Computed values

cubic antiperovskite Ba3NSb [Pm-3m, No. 221] / GGA-PBE (remark: without LO-TO splitting) / highest phonon wavenumber at q = 0 (without LO–TO splitting) 111 cm^-1
NaAu2 [Fd-3m, No. 227] / LDA (remark: without LO-TO splitting) / highest phonon wavenumber at q = 0 (without LO–TO splitting) 237 cm^-1
boron nitride (BN) [Fmm2, No. 42], -2.4% [100] uniaxial strain / rev-vdW-DF2 (remark: without LO-TO splitting) / highest phonon wavenumber at q = 0 (without LO–TO splitting) 1409 cm^-1 [observed: unstrained BN (hexagonal, AA' stacking, P63/mmc): highest zone-centre phonon 1366 cm⁻¹ (Raman spectroscopy)]
WCu [P4/mmm], -3% biaxial strain in the (001) plane / GGA-PBEsol (remark: without LO-TO splitting) / highest phonon wavenumber at q = 0 (without LO–TO splitting) 243 cm^-1
HfTi3O8 [Cmmm], -0.5% biaxial strain in the (001) plane / GGA-PBEsol (remark: without LO-TO splitting) / highest phonon wavenumber at q = 0 (without LO–TO splitting) 808 cm^-1
SnSi3 [R3m], on the lattice of GeSi3 / GGA-PBE (remark: without LO-TO splitting) / highest phonon wavenumber at q = 0 (without LO–TO splitting) 524 cm^-1
STO (SrTiO3) [Amm2, No. 38], +3% [001] uniaxial strain / GGA-PBE (remark: without LO-TO splitting) / highest phonon wavenumber at q = 0 (without LO–TO splitting) 573 cm^-1 [observed: unstrained SrTiO3 (cubic perovskite, Pm-3m): highest zone-centre phonon 546.1 cm⁻¹ (single crystal, 300 K, FTIR reflectivity)]
InGaSe2 [P-6m2, No. 187] / SevenNet-0+D3(BJ) (machine-learned potential) (remark: without LO-TO splitting) / highest phonon wavenumber at q = 0 (without LO–TO splitting) 265 cm^-1
Hg2STe [P3m1, No. 156] / PET-OMat-S (machine-learned potential) (remark: without LO-TO splitting) / highest phonon wavenumber at q = 0 (without LO–TO splitting) 218 cm^-1
hexagonal zinc sulphide / PET-OMat-S (machine-learned potential) (remark: without LO-TO splitting) / highest phonon wavenumber at q = 0 (without LO–TO splitting) 323 cm^-1 [observed: ZnS (F-43m): highest zone-centre phonon 278 cm⁻¹ (at 16 K, by Raman scattering)]
hexagonal Na3Sb [P63/mmc], -0.75% biaxial strain in the (0001) plane / WC (remark: without LO-TO splitting) / highest phonon wavenumber at q = 0 (without LO–TO splitting) 206 cm^-1
InGaS3 [R3c, No. 161] / SevenNet-l3i5+D3(BJ) (machine-learned potential) (remark: without LO-TO splitting) / highest phonon wavenumber at q = 0 (without LO–TO splitting) 342 cm^-1